tetragonal Ta₂O₅ in I4/mmm by MACE-MPA-0 (machine-learned potential) => volume 19.0 Å³/atom; vs measured: Ta2O5 (Pmmm): volume 12.73 Å³/atom (diffraction)
orthorhombic GeSi₅ in C222, under biaxial strain of +1.5% in the (001) plane by HSE => volume 20.8 Å³/atom
tetragonal Zr₄Al in I4/mmm by r²SCAN => volume 21.8 Å³/atom
La3CdO in Pm-3m by r²SCAN => volume 26.2 Å³/atom
VPt2S2Se4 in P-3m1, spins alternating (0001) planes by r2SCAN+D3(BJ) => volume 19.9 Å³/atom
tetragonal CaCoNiGe₂ in I4̄m2 by r²SCAN => volume 16.3 Å³/atom
Ta6W5Mo in Immm by GGA-PBEsol => volume 16.5 Å³/atom
VNi in P4/mmm, -1% uniaxial strain along [001] by r²SCAN => volume 11.6 Å³/atom
Sc6FeZn5 in Immm by r²SCAN => volume 17.9 Å³/atom
monoclinic C₁₄H₁₈Ag₂Cl₄As₂ in C2/m by r2SCAN+D3(BJ) => volume 12.0 Å³/atom
cubic LuBi in Pm3̄m by SCAN => volume 26.9 Å³/atom
orthorhombic K₂BaIrO₅ in Immm by MACE-MPA-0 (machine-learned potential) => volume 16.8 Å³/atom